Calculated properties

We ran GGA-PBEsol on inverse spinel magnesium gallium oxide (space group Imma, No. 74) (+2.25% uniaxial strain along [001]) and found that its lattice constant a is 5.780 Å, its lattice constant b is 5.874 Å, its lattice constant c is 8.443 Å, its density is 5.277 g/cm³, its mean distance to the nearest neighbour is 1.918 Å and its shortest distance from Mg to its first shell of neighbours is 2.033 Å. In the lab, unstrained MgGa2O4 (spinel, Fd-3m) shows a density of 5.298 g/cm³ (X-ray density). We ran GGA-PBE on Nb3W3Zn4 (space group Amm2) (-2.4% biaxial strain in the (010) plane) and found that its volume is 15.3 Å³/atom. We ran GGA-PBE on tetragonal La₂ScAlO₆ (space group P4/mmm, No. 123) and found that its hole mass (harmonic mean over directions) is 0.769 m_e. We ran mBJ on monoclinic ScCu₂InO₄ (space group P2/m, No. 10) and found that its mean electron effective mass is 0.70 m_e. When InGaS2 (space group P-3m1) (+1.5% biaxial strain in the (0001) plane, other dimensions held) is calculated with PBE+D3(BJ) (remark: doubtful), the mean electronic relative permittivity is 6.814 and the long-wavelength refractive index (mean over directions) is 2.610. When trigonal SnGe₂ (space group P3m1, No. 156) is calculated with GGA-PBEsol, the density of states within about 0.2 eV of the Fermi level is 0.069 states/eV per atom, the shear modulus (Hill average) is 32.42 GPa, the Young's modulus (Hill average) is 81.51 GPa, the elastic constant C11 is 102.2 GPa, the elastic constant C12 is 34.93 GPa and the elastic constant C13 is 29.65 GPa. When cubic Ba₂YPaO₆ (space group Fm-3m, No. 225) (at 10 GPa) is calculated with GGA-PBEsol (remark: doubtful), the hole mass (harmonic mean over directions) is 0.929 m_e. When rhombohedral chromic sulfide (Cr₂S₃) (space group R-3, No. 148) is calculated with MACE-MPA-0 (machine-learned potential), the formation energy is -0.69 eV/atom. In experiments on Cr2S3 (phase not stated), the formation enthalpy is -110 kcal/mol (298 K). When rhombohedral Sc₄C₃ (space group R-3m, No. 166) is calculated with PET-MAD-S 1.6 (machine-learned potential), the shear modulus (Hill average) is 55.79 GPa, the Young's modulus (Hill average) is 143.9 GPa, the elastic constant C11 is 177.1 GPa, the elastic constant C12 is 87.49 GPa, the elastic constant C13 is 76.20 GPa and the elastic constant C33 is 194.1 GPa. When trigonal La₂YTi₃O₉ (space group P-3m1, No. 164) is calculated with vdW-DF-C09 (remark: doubtful: it includes the strain energy of another functional's geometry), the formation energy is -3.47 eV/atom. When trigonal Ge₂SbGaS₅ (space group P3m1, No. 156) is calculated with HSE, the theoretical smallest direct gap is 0.822 eV. When rhombohedral BaHgF₄ (space group R-3m, No. 166) is calculated with GW (G0W0@PBE), the theoretical band gap is 4.33 eV. When rhombohedral InGa₄Sb₅ (space group R3m, No. 160) is calculated with GGA-PBEsol, the formation energy is -0.09 eV/atom. We ran PET-OMAD-S (machine-learned potential) on orthorhombic SnAl₂ (space group Immm, No. 71) (-0.8% biaxial strain in the (010) plane) and found that its volume is 19.8 Å³/atom. We ran r²SCAN+D4 on ThAu (space group Cmcm) (+3% biaxial strain in the (001) plane) and found that its density of states within about 0.2 eV of the Fermi level is 1.045 states/eV per atom. When Sr2LaTaO6 (space group R-3) is calculated with GGA-PBEsol, the density is 6.526 g/cm³, the mean distance to the nearest neighbour is 2.135 Å, the lattice constant a is 6.039 Å, the lattice constant c is 14.29 Å and the mean distance from the La site to its 6 nearest neighbours is 2.372 Å. We ran rev-vdW-DF2 on monoclinic B₃N₂As (space group C2/m, No. 12) and found that its density of states within about 0.4 eV of the Fermi level is 0.110 states/eV per atom. When orthorhombic GeSiO₄ (space group Cmmm, No. 65) (+2.4% uniaxial strain along [001]) is calculated with rigid-ion Morse (force field), the lowest optical phonon at the zone centre (negative if imaginary) is 97.46 cm⁻¹. When rhombohedral InGaTe₂ (space group R3m, No. 160) is calculated with PBE+D3(BJ), the elastic constant C44 is 11.18 GPa. When monoclinic GeSi₃O₈ (space group C2, No. 5) (+1.2% biaxial strain in the (001) plane) is calculated with PET-OMAD-S (machine-learned potential), the volume is 15.1 Å³/atom. We ran AM05 on rhombohedral Ge₂Sc₂Te₅ (space group R3m, No. 160) (remark: doubtful) and found that its density of states within about 0.2 eV of the Fermi level is 0.208 states/eV per atom. When rhombohedral InBP₂ (space group R3m, No. 160) (-1% biaxial strain in the (0001) plane) is calculated with PBE+D3, the density of states within about 0.2 eV of the Fermi level is 0.103 states/eV per atom, the energy relative to the unstrained cell is 1.681 meV/atom and the mean in-plane stress, positive in tension is -1.352 GPa. We ran PBE+D3(BJ) on 2H-WSe2 (space group P63/mmc) (+2% biaxial strain in the (0001) plane) and found that its energy relative to the unstrained cell is 10.75 meV/atom and its mean in-plane stress, positive in tension is 4.359 GPa. We ran rev-vdW-DF2 on orthorhombic Si₄C₃Ge (space group Pmm2, No. 25) (at 4 GPa) and found that its density of states within about 0.2 eV of the Fermi level is 0.121 states/eV per atom. We ran PW91 on monoclinic tellurium (Te) (space group C2/m, No. 12) (remark: doubtful) and found that its density of states within about 0.2 eV of the Fermi level is 0.186 states/eV per atom. When trigonal AuCuIn (space group P3m1, No. 156) is calculated with MACE-MPA-0 (machine-learned potential), the elastic constant C11 is 131.4 GPa, the elastic constant C12 is 84.28 GPa, the elastic constant C13 is 61.32 GPa, the elastic constant C33 is 52.61 GPa and the elastic constant C44 is -0.05 GPa. We ran GGA-PBE on WNbO4 (space group Pmmm) and found that its formation energy is -2.18 eV/atom. We ran WC on cubic AlW₃ (space group Fm-3m, No. 225) and found that its density of states at the Fermi level is 0.846 states/eV per atom and its mean Fermi velocity is 4.673 10⁵ m/s. We ran GGA-PBE on fluorite cadmium difluoride and found that its volume is 13.8 Å³/atom. Measurements on it find a volume of 13.03 Å³/atom (diffraction). We ran PET-OMAD-S (machine-learned potential) on monoclinic Sc₃Ga₂N₅ (space group C2/m, No. 12) and found that its shear modulus (Hill average) is 128.7 GPa and its Young's modulus (Hill average) is 320.4 GPa. When rhombohedral B₄AlNAs₄ (space group R3m, No. 160) is calculated with PBEsol+D3(BJ) (remark: doubtful: it includes the strain energy of another functional's geometry), the formation energy is -0.25 eV/atom. We ran HSE06@PBE on trigonal Al₄TeSeS₂ (space group P3m1, No. 156) (P3m1 order with 0% unlike pairs) and found that its theoretical band gap is 1.00 eV.